First-principles data

1. MgHg3Se3Te (P3m1), -3% biaxial strain in the (11-20) plane: PET-MAD-S 1.6+D3(BJ) (machine-learned potential) average volume per atom 29 Å^3/atom
2. Magnéli phase Ti9O17, (010) plane strained biaxially by -2%: DFT (PBEsol) average volume per atom 10 Å^3/atom [expt.: unstrained Ti9O17 (P-1): volume = 10.45 Å³/atom (diffraction)]
3. monoclinic In2F3 (C2/m, #12): DFT (PBEsol) average volume per atom 18 Å^3/atom
4. tetragonal NbPt3 (I4/mmm, #139), (001) plane strained biaxially by +2.4%: DFT (PBEsol) average volume per atom 16 Å^3/atom [expt.: unstrained NbPt3 (P21/m): volume = 15.35 Å³/atom (diffraction)]
5. HfRh (Pmma): SOGGA average volume per atom 17 Å^3/atom [expt.: HfRh (Pm-3m): volume = 16.80 Å³/atom (diffraction)]
6. monoclinic ordered TlBr0.8I0.2 (C2/m, #12), (001) plane strained biaxially by +3%: PET-OMAD-S (machine-learned potential) average volume per atom 37 Å^3/atom
7. monoclinic C4H2N10O7 (Pc, #7): rVV10 average volume per atom 11 Å^3/atom [expt.: volume = 10.80 Å³/atom (173 K, diffraction)]
8. hexagonal TiSiC2 (P6_3mc, #186): PET-OMAD-S (machine-learned potential) average volume per atom 12 Å^3/atom
9. monoclinic AgInTeSe (C2, #5): HSE06 hybrid DFT average volume per atom 31 Å^3/atom
10. tetragonal LiO2Br (P4_2/ncm, #138), (001) plane strained biaxially by +1.2%: HSE06+D3 average volume per atom 14 Å^3/atom
11. tetragonal UPt2P2 (P4/nmm, #129): HSE06 hybrid DFT average volume per atom 17 Å^3/atom
12. tetragonal NaClF (I4/mmm, #139), (110) plane strained biaxially by -1.6%: HSE06 hybrid DFT average volume per atom 17 Å^3/atom
13. orthorhombic CS2 (Cmce, #64), at 0.5 GPa: r2SCAN+D3(BJ) average volume per atom 24 Å^3/atom
14. tetragonal ordered Zn0.5Cd0.5KF3 (P4/mmm, #123), at 3 GPa: r2SCAN meta-GGA average volume per atom 15 Å^3/atom
15. anatase TiO2 (I41/amd), +1% biaxial strain in the (001) plane: PBEsol+U average volume per atom 12 Å^3/atom [expt.: unstrained TiO2 (I41/amd): volume = 11.36 Å³/atom (diffraction)]
16. trigonal Ge7Si2C3 (P3m1, #156): PET-OMAD-S (machine-learned potential) average volume per atom 16 Å^3/atom
17. rhombohedral LaOF: rVV10 average volume per atom 16 Å^3/atom [expt.: volume = 15.96 Å³/atom (diffraction)]
18. rhombohedral Ag2S3 (R-3m, #166), at 2.5 GPa: r2SCAN+D3(BJ) average volume per atom 17 Å^3/atom
19. wolframite-type NiMoO4, (001) plane strained biaxially by -3%: r2SCAN meta-GGA average volume per atom 10 Å^3/atom
20. tetragonal Sr2SnO4 (P4_2/ncm, #138), +0.5% strain applied along the [001] axis: r2SCAN meta-GGA average volume per atom 15 Å^3/atom
21. rhombohedral Mg4Zn3O7 (R3m, #160), (11-20) plane strained biaxially by -3%: DFT (PBEsol) average volume per atom 9 Å^3/atom
22. MoB-type WB: r2SCAN+rVV10 average volume per atom 10 Å^3/atom [expt.: volume = 10.27 Å³/atom (diffraction)]
23. tetragonal MgZr2Mo (P4/mmm, #123), +2.25% strain applied along the [001] axis: SOGGA11 (remark: doubtful: it relaxed to a cell whose proportions differ from the given one's by over 8%) average volume per atom 22 Å^3/atom
24. rhombohedral PtN2O2 (R-3m, #166), -1.2% strain applied along the [1-100] axis: r2SCAN+D3(BJ) average volume per atom 13 Å^3/atom
25. SrO2 (I4/mmm), +2% uniaxial strain along [100]: DFT (PBEsol) average volume per atom 14 Å^3/atom [expt.: unstrained SrO2 (I4/mmm): volume = 13.76 Å³/atom (diffraction)]
26. titanite-type CaGe2O5 (C2/c, #15), (100) plane strained biaxially by +2.4%: DFT (PBEsol) average volume per atom 12 Å^3/atom [expt.: unstrained CaGe2O5 (P1): volume = 11.28 Å³/atom (diffraction)]
27. rhombohedral In3Al4P4As3 (R3m, #160), at 4.5 GPa: DFT (PBEsol) average volume per atom 22 Å^3/atom
28. rhombohedral PtCoO2 (R-3m, #166), -3% strain applied along the [1-100] axis: HSE06 hybrid DFT average volume per atom 10 Å^3/atom
29. Pb3SeTe2 (P-3m1): r2SCAN meta-GGA average volume per atom 33 Å^3/atom
30. hexagonal VS2 (P-6m2, #187): DFT-LDA (remark: doubtful) average volume per atom 16 Å^3/atom
31. monoclinic HfMoZr4N6 (Pm, #6), +2.4% strain applied along the [001] axis: DFT (PBEsol) average volume per atom 11 Å^3/atom
32. trigonal Rh7Ni2 (P-31m, #162): HSE06 hybrid DFT average volume per atom 13 Å^3/atom